DFT results

At the LDA level, KYNb2O6 [I-42m] shows a mean atomic volume of 11.9 Å³/atom.
According to r2SCAN, InGa3PSb3 [Amm2] ((100)-plane biaxial strain: +3%, cell clamped out of plane) has an E_strain of 19.64 meV atom⁻¹ and an average of the two in-plane principal stresses (tension taken as positive) of 3.525 GPa.
At the PBEsol level, Co2NiAg3 [P3m1] ((0001)-plane biaxial strain: +2%, cell clamped out of plane) shows an avg. NN distance rNN of 2.611 angstrom, a shortest Ni nearest-neighbour distance of 2.391 angstrom and a longest Ni bond length in the first coordination shell of 2.740 angstrom.
According to HSE06, EuNi4Sb2 [P4_2/mnm] (remark: doubtful: it includes the strain energy of another functional's geometry) has an energy relative to the R-3m phase of 74.00 meV atom⁻¹.
At the mBEEF level, LaNiGa3 [I4mm] ([001] axis strained by +1.5%, remaining dimensions unchanged) shows a N(E) within ~0.2 eV of EF of 0.485 states/eV per atom.
At the HSE12 level, SrZn5Se6 [C2/m] shows a computed electronic band gap of 2.05 eV.
According to PBEsol, CsErS2 [R-3m] has a net magnetization of 0.75 Bohr magnetons per atom.
According to rVV10, NiTe2 [R-3m] has a mean atomic volume of 26.5 Å³/atom. Experiment gives NiTe2 (P-3m1) a volume of 22.94 Å³/atom (diffraction).
At the GW (G₀W₀@r2SCAN) level, AlGaNb2O8 [Cm] shows a computed smallest direct gap of 5.824 eV.
According to PBEsol, Cu2HgSiS2Se2 [Fmm2] has a shear sound speed (polycrystalline) of 2.131 km/s and a Debye temperature (elastic) of 260.6 K.
According to MS-B86bl, ScTi2Mn3 [P4/mmm] (remark: doubtful: it includes the strain energy of another functional's geometry) has a formation energy of -0.06 eV per atom.
According to PBEsol+DMFT, Ni3Au2Ga2 [R-3m] has a computed electronic band gap of 0.00 eV.